Simulation summary

[GFN1-xTB (tight binding)] InB3N2As2 [R3m], at 4 GPa: V/N = 11.8 Å³ per atom
[PBEsol] magnesium lanthanum germanide MgLa2Ge2 [P4/mbm], uniaxial [110] strain of -2%: V/N = 24.9 Å³ per atom
[PBEsol] ordered Hf0.5Zr0.5O2 [Pc]: V/N = 11.1 Å³ per atom
[LDA] tantalum niobium carbide TaNb2C3 [Immm], under biaxial strain of +1% in the (001) plane: V/N = 11.0 Å³ per atom
[MACE-MPA-0 (machine-learned potential)] indium gallium aluminum selenide InGaAl2Se6 [R3]: V/N = 22.6 Å³ per atom
[r2SCAN] ThCr2Si2-type YIr2Si2, P = 9 GPa: V/N = 15.7 Å³ per atom [experiment: YIr2Si2 (P4/nmm) at ambient pressure: volume 16.12 Å³/atom (293 K, diffraction)]
[PET-MAD-S 1.6 (machine-learned potential)] AgIn2 [I4/mmm]: V/N = 22.1 Å³ per atom [experiment: AgIn2 (I4/mcm): volume 22.17 Å³/atom (diffraction)]
[r2SCAN] lead hafnium tin oxide Pb2HfSnO6 [P4/mmm], P = 15 GPa: V/N = 12.8 Å³ per atom